According to RS-DDH, Be2SnGeAs4 in I-4 (+1% biaxial strain in the (001) plane) has a calculated band gap Eg of 1.2 eV.
According to GGA-PBEsol, K4CdP2 in #166 has a calculated band gap Eg of 0.9 eV.
At the AM05 level, Li2IrGa in F-43m shows a calculated band gap Eg of 0.0 eV.
According to SCAN, InAlCl6 in #5 (biaxial ε∥ = -0.5%, (001) plane) has a calculated band gap Eg of 4.4 eV.
According to HSE, Cu2CdGeS2Te2 in #42 has a calculated band gap Eg of 0.8 eV.
According to r²SCAN, omega-Nb in P6/mmm (+1.5% uniaxial strain along [1-100]) has a calculated band gap Eg of 0.0 eV. Experimentally, unstrained Nb (phase not stated) has a band gap of 0 eV (a metal, no gap).
At the r²SCAN-L level, TaV2C2 in #166 (constrained to the HfV2C2 lattice) shows a calculated band gap Eg of 0.0 eV.
At the HSE level, La6SnPbO4 in Cmmm shows a calculated band gap Eg of 0.0 eV.
According to HSE, orthorhombic gadolinium scandate has a calculated band gap Eg of 6.1 eV.
At the HSE level, MgBi2S6 in #12 shows a calculated band gap Eg of 1.3 eV.
At the B1WC level, LuSi2TaO8 in I-4m2 shows a calculated band gap Eg of 5.0 eV.
At the AM05 level, Cs2NaInCl6 in Fm-3m shows a calculated band gap Eg of 3.1 eV. In experiments on it, the optical gap is 4.9 eV (powder, UV-vis absorption).
At the SCAN level, Ta3TiMo2 in P4/mmm shows a calculated band gap Eg of 0.0 eV.
According to r²SCAN, Sr2Zn3CdO6 in C2 has a calculated band gap Eg of 1.4 eV.
According to WC, YPd in Cmcm (+2.4% uniaxial strain along [010]) has a calculated band gap Eg of 0.0 eV.
According to HSE, Li2MgCd in #225 (constrained to the Li2MgIn lattice) has a calculated band gap Eg of 0.0 eV.
According to r²SCAN, zinc orthovanadate (Zn3V2O8) in #64 has a calculated band gap Eg of 3.1 eV. As measured, it has a band gap of 2.96 eV (powder, UV-vis absorption edge with integrating sphere).
According to HSE, YNaSSe in Cmmm has a calculated band gap Eg of 2.6 eV.
According to Hartree-Fock, Rb2MnSnS4 in #121 has a calculated band gap Eg of 9.6 eV.
At the HSE12 level, Ga3In2Bi5 in I-4m2 (+1.6% biaxial strain in the (100) plane) shows a calculated band gap Eg of 0.0 eV.
At the PBEsol0 level, Pb3SnO6 in R-3 (at 1.5 GPa) shows a calculated band gap Eg of 2.6 eV.
At the r²SCAN level, Al3PTe2 in #139 shows a calculated band gap Eg of 0.0 eV.
At the HSE level, Fr2MgTe2 in #72 shows a calculated band gap Eg of 2.6 eV.
According to HISS, V5Al in #65 (under an applied pressure of 15 GPa) has a calculated band gap Eg of 0.0 eV.
According to HSE, NbAl5 in #182 has a calculated band gap Eg of 0.0 eV.
At the mTASK level, Mg5CdO6 in P2/m (on the lattice of Mg5ZnO6) shows a calculated band gap Eg of 5.1 eV.
According to r²SCAN, Mn3ReGa4Si4 in #107 has a calculated band gap Eg of 0.5 eV.
According to AM05, HfRe in #221 has a calculated band gap Eg of 0.0 eV.
According to r²SCAN, Sr2MnO3 in Immm (+1% uniaxial strain along [010], other dimensions held) has a calculated band gap Eg of 0.0 eV.
According to r²SCAN, CdGeBr6 in R-3 (on the lattice of CdSiBr6) has a calculated band gap Eg of 1.0 eV.
According to DFT-LDA, Rb2KTlI4 in #10 has a calculated band gap Eg of 3.2 eV.
According to HSE, TiWCu in #129 has a calculated band gap Eg of 0.0 eV.